Simulation summary

According to PBEsol+SOC, InPd₂Pu₂ (No. 127) (remark: not the ground state) has a net spin moment of 1.9 μ_B/atom.

According to PBEsol+SOC, NiLiC₂O₆ (No. 148) has a net spin moment of 0.1 μ_B/atom.

At the DFT (r2SCAN) level, FeMnGe (No. 194) shows a net spin moment of 2.0 μ_B/atom.

According to DFT-PBEsol, MgBeMn2Te4 (Cm) (+4.5% uniaxial strain along [010]) has a net spin moment of 0.0 μ_B/atom.

According to hybrid DFT (HSE06), GaCoRuV (No. 216) has a net spin moment of 0.2 μ_B/atom. In experiments on GaCoRuV (alloy, Pm-3m), the saturation moment per atom is 0.21 μB (5 K, VSM magnetisation isotherm up to 40 kOe).

According to WC, TiCoRuNb (No. 216) (remark: not the ground state) has a net spin moment of 0.4 μ_B/atom.

At the HISS level, Cu₅NiRh₄ (No. 156) (lattice fixed to that of Co₄NiCu₅) shows a net spin moment of 0.2 μ_B/atom.

At the DFT-PBEsol level, SnCo₂Ti (No. 123) (+0.5% (001) biaxial strain) shows a net spin moment of 0.4 μ_B/atom. Experiment gives unstrained SnCo2Ti (Fm-3m) a saturation moment per atom of 0.5 μB (low temperature compared to Tc, SQUID magnetometry).

At the HISS level, manganese dichloride (MnCl₂) (No. 4) (lattice fixed to that of CrCl₂) shows a net spin moment of 0.0 μ_B/atom.

At the hybrid DFT (HSE06) level, Np₂Te₅ (No. 137) (+1.5% strain along the [110] axis, no transverse cell relaxation) shows a net spin moment of 1.0 μ_B/atom.

At the DFT (r2SCAN) level, MnSrSb₂ (No. 129) (+1.5% (001) biaxial strain) shows a net spin moment of 0.0 μ_B/atom.

At the DFT (LDA) level, MoTiHfS₆ (No. 146) shows a net spin moment of 0.0 μ_B/atom.

At the DFT (LDA) level, GaNiCo₂ (No. 123) (lattice fixed to that of Pt₂NiGa) shows a net spin moment of 0.8 μ_B/atom.

According to HISS, Mn₂Li₁₄O₉ (No. 147) (+1% (0001) biaxial strain) has a net spin moment of 0.4 μ_B/atom.

According to DFT-PBEsol, Al₂ZnCo (No. 63) has a net spin moment of 0.1 μ_B/atom.

At the PBE+U level, GdAu3Pb6 (Cmcm) shows a net spin moment of 0.8 μ_B/atom.

At the DFT (r2SCAN) level, Ba2MnPtN (P4/mmm) (at 4 GPa) shows a net spin moment of 0.0 μ_B/atom.

At the DFT (LDA) level, AlCuAgMn (No. 216) (+2% (001) biaxial strain) shows a net spin moment of 0.9 μ_B/atom.

At the DFT-PBEsol level, PtCo₆Rh (No. 123) shows a net spin moment of 1.4 μ_B/atom.

At the DFT (r2SCAN) level, SbNi₇O₁₂ (No. 8) shows a net spin moment of 0.4 μ_B/atom.

At the DFT (r2SCAN) level, Cr₂Mn₂NbTa (No. 44) (remark: doubtful) shows a net spin moment of 0.5 μ_B/atom.

At the DFT (LDA) level, Heusler MnNi2Sb (Fm-3m) shows a net spin moment of 1.0 μ_B/atom. In the lab, MnNi2Sb (Fm-3m) shows a saturation moment per atom of 0.8175 μB (low-temperature magnetization).

According to DFT (r2SCAN), SrCrF4 (I4/mcm) (spins ferromagnetic) has a net spin moment of 0.7 μ_B/atom.

According to DFT (r2SCAN), GaRuCl₆ (No. 148) (biaxially strained by +3% in the (0001) plane, cell otherwise fixed) has a net spin moment of 0.1 μ_B/atom.

At the DFT-PBEsol level, PtMn₃ (No. 223) (up-up-down spin configuration) shows a net spin moment of 0.3 μ_B/atom.

At the DFT (LDA) level, Sc2MnCdC (P4/mmm) (on the lattice of Sc2MnAuC) shows a net spin moment of 0.0 μ_B/atom.

According to vdW-DF-cx, MnIr₅Nb₂ (No. 38) has a net spin moment of 0.3 μ_B/atom.

At the rSCAN level, VRbBr₃ (No. 194) shows a net spin moment of 0.6 μ_B/atom.

According to DFT (r2SCAN), Co₄Ti₃Mg (No. 166) (remark: doubtful) has a net spin moment of 0.3 μ_B/atom.

According to DFT-PBEsol, Fe₃DyB₂ (No. 191) (remark: doubtful: a reported test of magnetic order or of stability may not show what is said of it) has a net spin moment of 1.2 μ_B/atom.

According to TM, Ni₅Co (No. 189) (-2% (0001) biaxial strain) has a net spin moment of 0.8 μ_B/atom.

According to DFT-PBEsol, Ta₂NdNaO₆ (No. 225) has a net spin moment of 0.4 μ_B/atom.